Calculated properties

formula  symmetry  case  theory  remark  result  observed
KMgBi  P4/nmm, no. 129  V_Mg⁰, periodic cell with 24 atoms  r²SCAN  doubtful: the moment doesn't fit the electron count, so bands are partly filled on this k-mesh  calculated widest gap in the density of states around E_F 0.681 eV; calculated E_LUMO − E_HOMO 0.000 eV  undoped KMgBi (P4/nmm): band gap = 0.02 eV (single crystal, 5.2 K, scanning tunnelling spectroscopy)
MgYAl4(100) surface  Immm, no. 71  8.9 Å thin film  HSE06  doubtful: it includes the strain energy of another functional's geometry  surface energy γ 1.15 J m⁻²  -
MnFe2Ni3  P4/mmm  -  PBEsol  -  V/N 10.6 Å3/atom  -
Hg2ZnTe3  I-4m2, no. 119  -  PBEsol  -  lowest ω_opt(Γ) (< 0 if imaginary) 21.91 cm⁻¹  -
tetragonal strontium titanate  I4/mcm, no. 140  Pb_Ti, substitution level 1/8  BEEF-vdW  -  calculated widest gap in the density of states around E_F 1.946 eV; calculated E_LUMO − E_HOMO 1.946 eV  undoped SrTiO3 (perovskite, I4/mcm): band gap = 3.26 eV (single crystal, 3 K, optical absorption)
MnFe6Ge  P-6m2, no. 187  -  PBEsol  doubtful  density of electronic states g(E) within roughly 0.4 eV on either side of the Fermi level 1.084 states/eV per atom; spin polarisation near the Fermi level -5.05 %; largest atomic spin magnetic moment 2.386 μB  -
ScHf2Zn9  C2/m, no. 12  -  LDA  -  calculated band gap 0.00 eV  -
Na6OTe2  P-3m1  neutral Te interstitial, 27-atom cell, from the pure elements  MS2  doubtful: it includes the strain energy of another functional's geometry  ΔE_f 1.03 eV  -
TiFeSi  Pnma  (010) surface, 5.8 Å film  vdW-DF3-opt2  -  WF 4.82 eV  -
BaVF6  R-3m  (11-20) surface, 11.1 Å film  r2SCAN+rVV10  -  electron affinity 5.85 eV  -
Pd2Au3In8  Cmmm  (010) surface, 13.0 Å film  PBEsol  -  WF 4.42 eV  -
Ti3Au4  I4/mmm, no. 139  -  PET-OMat-S (machine-learned potential)  -  K_0 142 GPa  -
Nb4C2SiGe  P-6m2, no. 187  N_C, substitution level 1/8  PBEsol  -  density of electronic states g(E) within roughly 0.4 eV on either side of the Fermi level 0.398 states/eV per atom  -
CuBSe2  C2/m, no. 12  -  PBEsol  -  density of electronic states g(E) within roughly 0.4 eV on either side of the Fermi level 0.222 states/eV per atom  -
HfTiSnS6  Cm, no. 8  two-dimensional crystal, 1 ML  rVV10  -  calculated E_g (direct) 0.952 eV  -
LaPdSi  P2_13, no. 198  -  PBEsol  -  density of electronic states g(E) within roughly 0.4 eV on either side of the Fermi level 0.563 states/eV per atom  -
Ca2VO4(010) surface  Pbam, no. 55  9.2 Å thin film  HSE06  -  largest atomic spin magnetic moment 0.849 μB  -
PdAu2Ag5  Pbam, no. 55  Pd_Au⁰, supercell size: 32 atoms, reference: pure elements  HSE06  doubtful: it includes the strain energy of another functional's geometry  ΔE_f -0.22 eV  -
InSbSe2  R-3m, no. 166  P_Se, substitution level 1/14  HSE06  doubtful: it includes the strain energy of another functional's geometry  ΔE_sub 0.85 eV  -
CsNa2CuS2(100) surface  I4/mmm, no. 139  7.4 Å thin film  HSE12  doubtful: the cells may differ in a second way, such as a distortion that only some of them made, so their differences needn't come from the stated change  electron affinity 1.87 eV  -
LaFe2AsN  Cmcm, no. 63  -  r²SCAN  -  ΔH_f -0.56 eV per atom  -
delta-Al3Ni2  -  Mo_Al (6-fold site), substitution level 1/18  mBEEF  doubtful: it includes the strain energy of another functional's geometry  ΔE_sub 3.02 eV  -
Ra2ScPtO6  Fm-3m  Ir substituting for Pt, 1 in 4  LDA  doubtful  spin polarisation near the Fermi level 3.36 %; net spin magnetic moment per cell 2.661 μB  -
Ba2Cu4Zn5  C2/m, no. 12  Pt_Cu (next to 2 Cu and 4 Zn), 12.5% Pt doping  r²SCAN  -  lattice parameter a 12.98 Å; cell length b 5.541 Å; lattice parameter c 7.963 Å; average nearest-neighbor distance at the 6-coordinate dopant site 2.563 Å; change in cell volume per atom 1.760 %  -